Calculated properties

According to DFT (PBEsol), the CoAgAl2 (110) surface in P4mm, No. 99 (thickness t = 6.8 Å) has a net magnetic moment of 0.00 μB per atom.
At the DFT (PBE) level, Hf5ZrN6 in P-62m, No. 189 shows a lattice constant a of 5.482 Å, a lattice constant c of 5.459 Å, a density of 12.48 g/cm³, a mean distance to the nearest neighbour of 2.272 Å and a shortest distance between two atoms of 2.267 Å.
According to PET-OMAD-S (machine-learned potential), Ga10AlSbP12 in P1, No. 1 has a transverse speed of sound in a polycrystal of 2.588 km/s and an elastic Debye temperature of 314.7 K.
According to PBE+D3(BJ), the ordered Mg0.5Zn0.5O (11-20) surface in R3m, No. 160 (thickness t = 6.5 Å) (remark: doubtful: it includes the strain energy of another functional's geometry) has a surface energy of 1.64 J/m².
At the vdW-DF level, the (10-11) surface of Hf2N2Se in P-3m1 (8.4 Å film) shows a work function of 3.07 eV.
At the DFT (PBE) level, a neutral Sc vacancy (site 1 of 2) in Sc4In3N7 in C2/m (42-atom cell) shows a largest spin moment on one atom of 0.245 μB.
According to PBE+D3(BJ), Cl substituting for Se (site 4 of 5) in Pt3SSe5 in P3m1 (5% Cl) has a density of states within about 0.4 eV of the Fermi level of 0.291 states/eV per atom.
According to SevenNet-l3i5+D3(BJ) (machine-learned potential), ordered ZnS0.5Se0.5 in Pmc21, No. 26 has a volume of 21.1 Å³ per atom.
According to DFT (PBEsol), the IrCo2Al (010) surface in Immm, No. 71 (thickness t = 6.1 Å) has a mean distance to the nearest neighbour of 2.431 Å, a distance between the film's outermost nuclei of 4.333 Å and a shortest distance between two atoms of 2.383 Å.
At the rev-vdW-DF2 level, WMoTe4 in Pmma (remark: doubtful) shows a mean electron effective mass of 0.47 electron masses.
At the DFT (PBEsol) level, a (100) film of PdNi5 (about 8 Å thick ({110} on the underlying cubic axes)) shows a density of states within about 0.2 eV of the Fermi level of 1.712 states/eV per atom, a spin polarisation near the Fermi level of -82.37 % and a largest spin moment on one atom of 0.811 μB.
At the DFT (PBEsol) level, a neutral interstitial hydrogen atom (H(i)) in Zr2Fe in I4/mcm, No. 140 (24-site supercell) shows a density of states within about 0.4 eV of the Fermi level of 1.071 states/eV per atom.
At the PET-OMat-S (machine-learned potential) level, a neutral nitrogen vacancy (VN) in MoN in P63/mmc, No. 194 (Mo-rich case, periodic cell with 32 atoms) shows a formation energy of 0.25 eV.
At the r²SCAN+D3(BJ) level, a two-dimensional (2D) nanosheet of CdI2-type CoO2 (1 monolayer) shows a density of states within about 0.2 eV of the Fermi level of 0.656 states/eV per atom, a spin polarisation near the Fermi level of -99.97 % and a largest spin moment on one atom of 0.732 μB.
According to DFT (PBE), tin at the thallium position (SnTl) in BaMg2Tl in Fm-3m, No. 225 (1 of 8 replaced) (remark: doubtful: it includes the strain energy of another functional's geometry) has a substitution energy of -0.32 eV.
According to DFT (PBEsol), scandium at the titanium position (ScTi) in TiTaAl6 in Cmmm, No. 65 (1 of 4 replaced) has a substitution energy of 0.19 eV.
Experiment gives Ba2ZnTeO6 (12-layer polytype, R-3m) a bulk modulus of 108 GPa (powder, synchrotron X-ray diffraction in a diamond anvil cell with neon). According to PBEsol+U, Ba2ZnTeO6 in Fm-3m, No. 225 has a bulk modulus of 131 GPa.
According to DFT (r2SCAN), a neutral platinum antisite on the palladium site (PtPd) in L10 PdPt (Pt-rich case, periodic cell with 32 atoms) has a formation energy of -0.04 eV.
At the DFT (PBEsol) level, the ZrGeO4 (010) surface in Cmmm, No. 65 (thickness t = 16.9 Å) (remark: doubtful: it includes the strain energy of another functional's geometry) shows a surface energy of 1.16 J/m².
At the DFT-LDA level, a (0001) slab of Ag (thickness ~14 Å, Ni replacing the outermost Ag atoms) (remark: doubtful) shows a net magnetic moment of 0.20 μB per atom.
At the revPBE level, N substituting for O in cubic SrTiO3 in Pm-3m (16.7% N) shows a net spin moment of the cell of 1 μB and a largest spin moment on one atom of 0.719 μB.
According to DFT (PBE), the tetragonal rutile VO2 (100) surface (thickness t = 9.2 Å) has a density of states within about 0.2 eV of the Fermi level of 0.409 states/eV per atom, a spin polarisation near the Fermi level of 97.99 % and a largest spin moment on one atom of 1.002 μB.
At the DFT (PBE) level, the ordered Ba0.5Sr0.5ZnOS (010) surface in Amm2, No. 38 (thickness t = 5.8 Å) shows an electron affinity of 2.07 eV.
According to PET-MAD-S 1.6 (machine-learned potential), the Nb2Se3 (010) surface in P21/m, No. 11 (thickness t = 3.4 Å) has a surface energy of 0.64 J/m².